DFT results

- K2PbSnIBr5 (Pmmm): vdW-DF-C09 m_e* 0.14 m₀
- RuFeO3 (R3m): GGA-PBE ρ 5.298 g/cm³, ⟨d_NN⟩ 1.902 Å, lattice parameter along the a axis 5.467 Å, c-axis length 7.445 Å, avg. NN distance at the Ru site (3 neighbors) 1.901 Å
- 15R-zinc sulfide, R3m starting geometry (form 2): GGA-PBE formation enthalpy -0.80 eV atom⁻¹ [observed: ZnS (sphalerite, F-43m): formation enthalpy -205.98 kJ/mol (298.15 K)]
- MgO (magnesium oxide): PBE+D3 directionally averaged hole effective mass (harmonic mean) 0.880 m₀
- BaCaTi2O6 (Fm-3m): GGA-PBEsol volume per atom 12.0 Å3/atom
- TiMoSe2Te2, sheet: HSE03 calculated energy gap 0.00 eV
- ZrTiO4 (P2/c), +1% biaxial strain in the (010) plane: r²SCAN m_e* 0.78 m₀
- TlGaSSe (R3m): GGA-PBEsol lowest optical-branch frequency at the BZ center (negative for an imaginary mode) 45.18 cm-1
- NiAg7 (Cmmm): DFT-LDA formation enthalpy 0.10 eV atom⁻¹
- rock-salt tin selenide (Fm-3m): GGA-PBE compression modulus 49 GPa [observed: SnSe (Pnma): bulk modulus 31 GPa (isothermal)]
- RbCdSb (P4/nmm), +2.4% biaxial strain in the (001) plane: optB88-vdW lowest optical-branch frequency at the BZ center (negative for an imaginary mode) 40.40 cm-1
- Ba3SrNb2O9 (P63/mmc): revPBE (remark: doubtful) m_e* 2.09 m₀
- Co2Ni2Cu (R3m), (0001) in-plane biaxial strain of +0.75%: GGA-PBEsol magnetic moment per atom 0.85 μ_B/atom
- HfCr2P12 (C2/c): GGA-PBE lattice parameter along the a axis 16.43 Å, cell parameter along the b axis 5.943 Å, c-axis length 10.88 Å, conventional unit-cell parameter β 115.4 deg
- TaNbCo4 (F-43m), no spin: SCAN average DOS within approximately ±0.2 eV of the Fermi level 1.420 states/eV per atom
- Ru4GeSn (P-6m2): GGA-PBEsol magnetic moment per atom 0.20 μ_B/atom
- HfSiC2 (P3m1): GGA-PBE ρ 7.221 g/cm³, ⟨d_NN⟩ 1.993 Å, lattice parameter along the a axis 3.324 Å, c-axis length 16.63 Å, avg. NN distance at the Hf site (4 neighbors) 2.130 Å
- Ru4Ge3C (R3), +0.5% uniaxial strain along [0001]: GGA-PBE (remark: doubtful: the gap is so narrow that the bands may be crossed or inverted) calculated energy gap 0.06 eV
- InAlSb2 (R3m): r²SCAN volume per atom 32.2 Å3/atom
- TiWZn6 (P4/mmm), (001) in-plane biaxial strain of +3%: DFT-LDA lattice parameter along the a axis 3.887 Å, c-axis length 7.397 Å, ρ 9.271 g/cm³, ⟨d_NN⟩ 2.682 Å, shortest Zn–neighbor distance in the first coordination shell 2.682 Å, distance from Zn to its farthest first-shell neighbor 2.749 Å
- GeSnS2Se2, two-dimensional (2D) nanosheet, at the lattice parameters of ZrSnS2Se2: GGA-PBE ionisation energy 6.18 eV
- alpha-gallium: DFT-LDA volume per atom 18.7 Å3/atom [observed: volume 19.47 Å³/atom (diffraction)]
- ZnIn2SnO6 (P-6m2): r²SCAN+rVV10 (remark: doubtful: it includes the strain energy of another functional's geometry) formation enthalpy -1.71 eV atom⁻¹
- ordered Sc0.5Ga0.5N (R-3m): HSE calculated energy gap 1.93 eV